Calculated properties

zinc-blende GaAs (space group F-43m), +2% uniaxial strain along [111]
functional: MACE-MPA-0 (machine-learned potential)
energy difference ΔE with respect to the unstrained lattice: 3.199 meV/atom
uniaxial normal stress (compression negative): 2.153 GPa

V2AlC MAX phase
functional: DFT-r2SCAN
unit-cell edge length a: 2.887 Å
unit-cell parameter c: 13.12 Å
density: 4.941 g/cm3
mean nearest-neighbour (NN) spacing: 2.190 Å
shortest Al–X distance (X in the first shell): 2.723 Å
longest Al–X distance (X = first-shell neighbor): 2.887 Å
experiment: a = 2.911, c = 13.101 Å (single crystal, single-crystal X-ray diffraction), density = 4.81 g/cm³ (polycrystal)

trigonal SnGeS4 (space group No. 164)
functional: HSEsol
calculated direct band gap: 1.764 eV

TiVSnS6, ultrathin sheet
functional: revPBE
electronic density of states near the Fermi level (within about 0.2 eV): 0.460 states/eV per atom

rhombohedral Mg3ZnSi2O8 (space group No. 166), +2.4% biaxial strain in the (0001) plane
functional: rigid-ion Morse (force field)
energy difference ΔE with respect to the unstrained lattice: 11.96 meV/atom
mean biaxial stress (tension positive): 7.946 GPa

tetragonal HfGeO4 (space group No. 125)
functional: GW (G0W0@PBEsol)
calculated bandgap energy: 5.96 eV

trigonal Pt2Si3C3Sn2 (space group No. 156), +2.4% biaxial strain in the (11-20) plane, other dimensions held
functional: rVV10
mean nearest-neighbour (NN) spacing: 2.135 Å
shortest Sn–X distance (X in the first shell): 2.183 Å
longest Sn–X distance (X = first-shell neighbor): 2.345 Å

Ag
functional: DFT-r2SCAN
volume per atom: 17.3 Å³ per atom
experiment: volume = 17.06 Å³/atom (diffraction)

Li2FBr (space group Pmmn)
functional: DFT-PBE
density: 3.149 g/cm3
mean nearest-neighbour (NN) spacing: 2.233 Å
unit-cell edge length a: 3.331 Å
lattice constant b: 5.157 Å
unit-cell parameter c: 6.925 Å
mean bond length between the Li site and its 7 nearest neighbours: 2.507 Å

rhombohedral WTi2V2C5 (space group No. 160), +2.4% biaxial strain in the (0001) plane
functional: PET-MAD-S 1.6 (machine-learned potential)
energy difference ΔE with respect to the unstrained lattice: 15.87 meV/atom
mean biaxial stress (tension positive): 10.67 GPa

dolomite CaMgC2O6 (space group No. 148)
functional: DFT-PBEsol
lowest q = 0 optical phonon frequency ν_opt (minus sign if imaginary): 150.4 cm-1
mean clamped-ion dielectric constant: 2.808
static refractive index n(0) averaged over directions: 1.676
linear birefringence (e-ray index minus o-ray index): -0.190
experiment: refractive index = 1.622 (dolomite, single crystal, at 589 nm, mean of principal indices), size of the birefringence = 0.179 (dolomite, at 589 nm, uniaxial negative)

monoclinic Cu2PbO2 (space group No. 15), +1.12% shear strain between [001] and [010]
functional: DFT-PBEsol
calculated bandgap energy: 0.48 eV
experiment: unstrained Cu2PbO2 (C2/c): band gap = 1.7 eV (powder, optical measurement)

trigonal Hf3S4Se2 (space group No. 164)
functional: PBE+D3(BJ)
C44: 12.75 GPa

VNbSe4, ultrathin sheet
functional: DFT (LDA)
formation energy from the elements: -0.74 eV per atom

Sr2NiWO6 (space group I4/m)
functional: DFT-PBEsol
unit-cell edge length a: 5.509 Å
unit-cell parameter c: 7.912 Å
density: 7.107 g/cm3
mean nearest-neighbour (NN) spacing: 2.062 Å
experiment: a = 5.564, c = 7.902 Å (292 K, powder XRD); Sr2NiWO6 (tetragonal double perovskite, I4/m): density = 6.97 g/cm³ (powder, nanostructure, 292 K, X-ray density, nanocrystalline, 49 nm crystallites, XRD Rietveld refinement)

hafnon (HfSiO4)
functional: DFT-PBEsol
volume per atom: 10.7 Å³ per atom
experiment: volume = 10.73 Å³/atom (diffraction)

monoclinic HfZrCl8 (space group No. 3)
functional: DFT-r2SCAN
remark: doubtful
electron effective mass: 5.90 m₀

rhombohedral ScGa2AlO6 (space group No. 146), +3.6% shear strain between [11-20] and [1-100]
functional: revPBE
calculated bandgap energy: 3.80 eV

hexagonal TaNbCo4 (space group No. 187)
functional: SevenNet-0 (machine-learned potential)
C44: 38.43 GPa
Poisson's ratio (Voigt–Reuss–Hill average): 0.391
polycrystalline longitudinal elastic wave velocity v_l: 5.081 km s⁻¹
polycrystalline shear wave velocity: 2.148 km s⁻¹
Θ_D (elastic): 309.4 K

rhombohedral ZnSnN2 (space group No. 166)
functional: PET-OMat-S (machine-learned potential)
volume per atom: 11.6 Å³ per atom

orthorhombic MnTe (space group No. 63), +4.5% biaxial strain in the (001) plane
functional: rVV10
electronic density of states near the Fermi level (within about 0.4 eV): 0.661 states/eV per atom
maximum spin magnetic moment on a single atom: 3.665 μB
experiment: unstrained MnTe (NiAs type, P63/mmc): ordered moment = 5 μB (for Mn)

trigonal CdZnSSe (space group No. 156), -2.25% biaxial strain in the (0001) plane
functional: DFT-PBE
calculated direct band gap: 0.696 eV
experiment: Cd0.5Zn0.5S0.5Se0.5 (wurtzite, P63mc): band gap = 2.43 eV (film, 300 K, optical transmission)

RuTiSn (space group P63mc), on the lattice of CuTiSn
functional: RPBE
electronic density of states near the Fermi level (within about 0.2 eV): 0.833 states/eV per atom

tetragonal Hg2SSe (space group No. 115)
functional: DFT (LDA)
remark: without LO-TO splitting
maximum zone-center phonon frequency (no LO-TO splitting): 238 cm-1

orthorhombic GaAlAsSb (space group No. 25), -1% biaxial strain in the (001) plane
functional: SevenNet-0+D3(BJ) (machine-learned potential)
volume per atom: 25.4 Å³ per atom

TiMo3Te8 (space group P-6m2)
functional: optB88-vdW
volume per atom: 27.9 Å³ per atom

orthorhombic CuScCl4 (space group No. 65), at 6 GPa
functional: DFT-r2SCAN
calculated direct band gap: 0.903 eV

orthorhombic LiAuO (space group No. 70)
functional: DFT-r2SCAN
electron effective mass: 1.23 m₀

orthorhombic BaSrRu2O6 (space group No. 38), -1.2% biaxial strain in the (001) plane
functional: revTPSS
electronic density of states near the Fermi level (within about 0.2 eV): 0.605 states/eV per atom

orthorhombic Zr2Mo2InTe8 (space group No. 44), -0.5% biaxial strain in the (001) plane
functional: DFT-PBE
net magnetization: 0.04 μ_B/atom

BaCaZr2O6 (space group Cmmm)
functional: DFT-PBEsol
calculated direct band gap: 3.250 eV

fluorite TiO2 (space group No. 225), at 7.5 GPa
functional: Buckingham (force field)
volume per atom: 9.0 Å³ per atom
experiment: TiO2 (P42/mnm) at ambient pressure: volume = 10.39 Å³/atom (300 K, diffraction)